Simulation summary

| Crystal | Space group | Case | Method | Remark | Result | experiment |
|---|---|---|---|---|---|---|
| YLu | R-3m | (10-10)-oriented surface, thickness t = 4.0 Å | GGA-PBEsol | - | work function 3.11 eV | - |
| HfGeO4 | Cmmm | - | GGA-PBE | - | lattice constant b 6.700 Å; lattice constant c 3.073 Å; density 7.743 g/cm³; mean distance to the nearest neighbour 1.959 Å; mean distance from Hf to its 6 nearest neighbours 2.074 Å | - |
| Mo2WNb2 | R-3m | (0001)-oriented surface, thickness t = 4.6 Å | GGA-PBEsol | - | density of states within about 0.2 eV of the Fermi level 1.199 states/eV per atom | - |
| 4H-Ge | - | (10-10)-oriented surface, H-capped slab of thickness 13.9 Å | GGA-PBEsol | - | electron affinity 3.75 eV | - |
| GaTlTe2 | I4/mcm | - | PET-MAD-S 1.6 (machine-learned potential) | - | shear modulus (Hill average) 12.38 GPa; Young's modulus (Hill average) 31.61 GPa; elastic constant C11 35.75 GPa; elastic constant C12 15.86 GPa; elastic constant C13 13.15 GPa; elastic constant C33 60.38 GPa | - |
| In3Sb3SeS5Te3 | - | 2D sheet | GGA-PBEsol | doubtful: the cell and its end members may not have kept one structure | energy of mixing from InSbSe2Te and InSbS2Te as such sheets 4.045 meV/atom | - |
| ordered Zr0.5Ti0.5O2 | P2/c | neutral missing zirconium atom (V_Zr), 36-atom host supercell, chemical potentials taken from the elemental phases | GGA-PBEsol | doubtful | formation energy 14.45 eV | - |
| AgZn7 | P-6m2 | - | PET-OMAD-S (machine-learned potential) | - | shear modulus (Hill average) 38.67 GPa; Young's modulus (Hill average) 103.1 GPa; highest zone-centre vibration of the computed cell 224.9 cm⁻¹; Poisson's ratio (Hill average) 0.334; longitudinal speed of sound in a polycrystal 4.318 km/s; transverse speed of sound in a polycrystal 2.158 km/s | - |
| ordered Ge0.4Si0.6 | R3m | neutral missing silicon atom (V_Si) (site 6 of 6), 40-atom supercell | DFT-LDA | - | calculated gap between filled and empty levels 0.000 eV | - |
| sillimanite (Al2SiO5) | - | - | GGA-PBEsol | doubtful: it includes the strain energy of another functional's geometry | formation energy -3.01 eV per atom | formation enthalpy -2587.8 kJ/mol (sillimanite, 298 K) |
| BaNa4K | P-6m2 | neutral missing barium atom (V_Ba), 36-atom host supercell, chemical potentials taken from the elemental phases | GGA-PBEsol | - | formation energy 0.56 eV | - |
| graphite (C) | P63/mmc | sheet, 3 layers | DFT-LDA | - | cleavage energy 0.18 J/m² | - |
| TiO | Pm-3m | nitrogen substituting for oxygen (N_O), 1-in-12 replacement | GGA-PBE | - | density of states within about 0.4 eV of the Fermi level 0.681 states/eV per atom | - |
| InGaNAs | P3m1 | (11-20) surface, 7.4 Å film | GGA-PBE | - | ionization potential 4.70 eV | - |
| Cu2GeSe3 | Cc | (010) surface, 11.8 Å film | GGA-PBEsol | - | mean distance to the nearest neighbour 2.364 Å; distance between the film's outermost nuclei 10.28 Å; shortest distance between two atoms 2.325 Å | - |
| PdNi | R-3m | (11-20) surface, 8.1 Å film | GGA-PBE | - | net magnetic moment 0.56 μB per atom | - |
| ordered AlTe0.5Se0.5 | R3m | 2D sheet, layer count 2 | PBE+D3(BJ) | doubtful | ionization potential 5.36 eV | - |
| W3MoB8 | P3m1 | neutral N interstitial, 48-atom cell | GGA-PBE | - | density of states within about 0.4 eV of the Fermi level 0.270 states/eV per atom | - |
| ZnAl15Th8 | R-3m | - | r2SCAN+SOC | - | density of states within about 0.4 eV of the Fermi level 0.717 states/eV per atom | - |
| HfVO4 | Cmmm | (010) surface, 9.9 Å film | PET-OMat-S (machine-learned potential) | - | surface energy 0.88 J/m² | - |
| rhombohedral V2O3 | - | (0001)-oriented surface, thickness t = 9.5 Å | GGA-PBEsol | - | surface energy 1.89 J/m² | - |
| SiS2 | P42/nmc | sheet, 2 layers | rSCAN | - | calculated smallest direct gap 2.412 eV | - |
| Ag2F | P-3m1 | (10-10)-oriented surface, thickness t = 7.5 Å | MS2 | - | work function 4.69 eV | - |
| AlCoPt | I4mm | - | GGA-PBE | - | net magnetic moment 0.31 μB per atom | - |
| NiCoSi2 | P2_1 | (001)-oriented surface, thickness t = 13.3 Å | GGA-PBEsol | - | surface energy 1.52 J/m² | - |
| ordered HfS0.5Se1.5 | P3m1 | neutral sulfur on the selenium site (S_Se) (site 3 of 3), 24-atom supercell | GGA-PBE | - | calculated widest gap near the Fermi level 0.525 eV; calculated gap between filled and empty levels 0.525 eV | undoped HfS0.5Se1.5 (alloy, P-3m1): band gap 1.35 eV (300 K, optical absorption edge) |
| NaSbTe2 | P3m1 | (11-20)-oriented surface, thickness t = 10.4 Å | GGA-PBEsol | doubtful: the cells may differ in a second way, such as a distortion that only some of them made, so their differences needn't come from the stated change | calculated smallest direct gap 0.703 eV | bulk NaSbTe2 (alloy, Fm-3m): band gap 0.47 eV |
| Ni3Co3Fe2 | P-4m2 | - | EAM (force field) | - | shear modulus (Hill average) 60.31 GPa; Young's modulus (Hill average) 160.7 GPa; elastic constant C11 193.2 GPa; elastic constant C12 143.7 GPa; elastic constant C13 143.1 GPa; elastic constant C33 193.0 GPa | - |
| CdSbSe3 | C2/m | 2D sheet, layer count 2 | PBE+D3(BJ) | doubtful: the cells may differ in a second way, such as a distortion that only some of them made, so their differences needn't come from the stated change | electron affinity 5.53 eV | - |
| β-BiAsO4 | - | - | LAK | doubtful: it includes the strain energy of another functional's geometry | formation energy -1.54 eV per atom | BiAsO4 (phase not stated): formation enthalpy -795.21 kJ/mol (298.15 K) |
| ordered GaAs0.75Sb0.25 | R3m | tin substituting for gallium (Sn_Ga) (site 2 of 4), with 25% tin | PBE+D3(BJ) | doubtful | net spin moment of the cell 0.177 μB; largest spin moment on one atom 0.028 μB | - |
| WGeSi | - | (010) slab, film thickness ca. 8 Å, Miller indices {001} in the underlying tetragonal lattice, Pd substitution at the outermost Ge positions | GGA-PBE | - | density of states within about 0.2 eV of the Fermi level 0.567 states/eV per atom | - |